CaRhAs2 (Pnma) by r2SCAN+rVV10, from the Fermi surface => mean free-carrier plasma frequency ωpl 3.06 eV
Cu3TiTe4 (P-43m, #215) by DFT (r2SCAN) => net magnetic moment μ 0.00 μB per atom
Na2LiUO4 (I4/mmm, #139) by DFT (r2SCAN) => modulus of rigidity 47 GPa, E 115 GPa
hexagonal Dy(OH)3 (P63/m) by r2SCANh => mean atomic volume 8.5 A^3/atom; vs experimental value: volume 8.74 Å³/atom (diffraction)
Bi2SiO5 (Cmc21) by hybrid DFT (HSE06) => computed Eg^dir 4.02 eV, computed fundamental gap including spin–orbit effects 3.67 eV
Ca3MnO4 (C2/m, #12) by DFT (r2SCAN) => max. atomic moment 4.29 μ_B, magnetisation μ0M 0.00 T, magnetic energy difference ΔE = E_other − EFM (lowest-energy other order) -6 meV per magnetic atom
PtInGe (Cmce, #64) by DFT (r2SCAN) => mean atomic volume 19.0 A^3/atom
indium orthovanadate-I by QSGW with the vertex => quasiparticle band gap from QSGW including vertex corrections 6.04 eV, Eg^dir (QSGW + vertex) 6.11 eV
LaAgTe2 (P3m1), temperature: 300, mass of: La, mass: 175.0 by Boltzmann equation in the hybrid HSE06, with La's mass set to 175 => proportion of lattice thermal conductivity due to interband phonon tunnelling at 300 K (Boltzmann transport, HSE06, modified mass for one element) 5.71 %, four-phonon scattering fraction for heat-carrying phonons at 300 K (BTE, HSE06, one element's mass changed) 17.6 %, MFP above which phonons carry half of the heat at 300 K (HSE06 Boltzmann transport, mass of one element altered) 38.5 nm, lattice thermal conductivity along the a axis at 300 K from the Boltzmann transport equation using HSE06, with the mass of one element altered 1.56 W/m-K, κph,b (300 K, HSE06 BTE, modified mass for one atomic species) 1.56 W/m-K, κph parallel to c at 300 K from the Peierls–Boltzmann equation at the HSE06 level, with one element assigned a different mass 0.94 W/m-K
CaTiGeO5 (C2/c, #15) by hybrid DFT (HSE06) => mean atomic volume 12.1 A^3/atom
BiMg2FeO6 (R3, #146) by Boltzmann equation in r2SCAN (remark: without scattering by spins) => ratio of maximum to minimum directional lattice thermal conductivity at 300 K from the Boltzmann transport equation with the r2SCAN functional 1.07, minimum principal component of κph(300 K) from the BTE at the r²SCAN level 7.80 W/m-K, lattice thermal conductivity (κxx + κyy + κzz)/3 at 300 K in r2SCAN 7.99 W/m-K
Rb3CuSe2 (R-3c, #167) by r2SCAN+rVV10 => mean atomic volume 37.2 A^3/atom
CsCl-type OsAl by DFT-PBEsol => modulus of rigidity 129 GPa, E 332 GPa
HfVGe (I4/mmm, #139) by DFT (r2SCAN) => B0 142 GPa
Ga3SiCN3 (P3m1, #156) by hybrid DFT (HSE06) => computed Eg^dir 3.52 eV
RbNa2CrO4 (P21/m, #11) by derived from displacements and Berry phases for the dielectric response (r2SCAN+U) => mean polar phonon frequency 77 cm⁻¹
BiInSe3 (R3m, #160) by AMSET without the carriers' screening of phonons (r2SCAN's bands fitted to HSE06's, with spin-orbit coupling) => μh (AMSET, 600 K) 20 cm²/(V s), AMSET-calculated p-type power factor maximized over carrier concentration at 600 K 5.8 μW/(cm K²), Seebeck coefficient calculated with AMSET at 600 K and a hole concentration of 10¹⁹ cm⁻³ 296 μV K⁻¹, ZT_max (p-type, T = 600 K, κph assumed) 0.22, hole mobility μh at 600 K along the second-highest-mobility axis (AMSET) 18 cm²/(V s), hole POP scattering rate at 600 K (undoped crystal) 176.3 per ps
scandium sesquiselenide (Pnma, #62) by HSE06, on the structure from r2SCAN+rVV10 => HSE06 electronic dielectric constant 8.99
Li5Ba3Cu2 (P4/mbm, #127) by isotropic Eliashberg theory in r2SCAN => Tc (iso. Eliashberg, r2SCAN, incl. any SOC correction) 0.0 K
Cd3TeS2 (Fdd2, #43) by strained cells' levels (r2SCAN, without spin-orbit coupling) => CBM deformation potential E_def 4.2 eV
pucherite (bismuth vanadium tetraoxide) by r2SCAN+rVV10 => modulus of rigidity 40 GPa, E 106 GPa
Zr6PdZn (I4/mmm, #139) by anisotropic Eliashberg theory in PBEsol => superconducting transition temperature from anisotropic Eliashberg theory 0.6 K
rock-salt hafnium(III) nitride (Fm-3m, #225) by phonons alone in r2SCAN, at 300 K => electron mean free path λ at 300 K (r2SCAN) 4.4 nm
Zn2PtO4 (Imma, #74) by r2SCAN+rVV10 => mean atomic volume 11.1 A^3/atom
monazite-type lanthanum orthoarsenate (P21/c, #14) by hybrid DFT (HSE06) => computed Eg^dir 6.47 eV
ScCo3C (Pm-3m, #221) by DFT (r2SCAN) => hyperbolic bandwidth 0.00 eV, C* value in CIELAB colour space 4, CIELAB lightness 75, a* 3, color coordinate b* 2, smallest principal value of ħω_p 3.31 eV
Ca4MnO5 (R-3m, #166) by hybrid DFT (HSE06) => computed Eg^dir 4.28 eV
Ti3CAs (Cmcm, #63) by DFT (r2SCAN) => modulus of rigidity 112 GPa, E 277 GPa
SrSn2O3 (Pnma, #62) by r2SCAN+rVV10 => mean atomic volume 19.6 A^3/atom
coesite (SiO2) (C2/c) by G₀W₀@r2SCAN => onset energy of fast electron-initiated impact ionization (G0W0) 16.7 eV, G0W0 onset energy for rapid impact ionization by hot holes 18.5 eV, one-shot GW lifetime of electrons 15 eV above the bottom of the conduction band 23.04 fs, one-shot GW band gap adopted for the impact-ionization rate calculation 9.54 eV; vs experimental value: SiO2 (amorphous): band gap 8.9 eV (approximate)
lithium fluoride by r2SCAN0 (remark: without LO-TO splitting) => highest Γ-point phonon frequency 327 cm⁻¹; vs experimental value: highest zone-centre phonon 305.2 cm⁻¹
sodium tetrachloroindate (P2/c, #13), temperature: 300, carriers: electrons, doping: 19 by DFT (r2SCAN) => n-type power factor anisotropy at 300 K (AMSET, best-axis peak over worst-axis value at the same doping) 1.5, maximum figure of merit zT under electron doping at 300 K using an assumed lattice thermal conductivity 0.07, CBM deformation potential E_def 2.5 eV, high-frequency dielectric constant ε∞ used in the AMSET calculation 3.0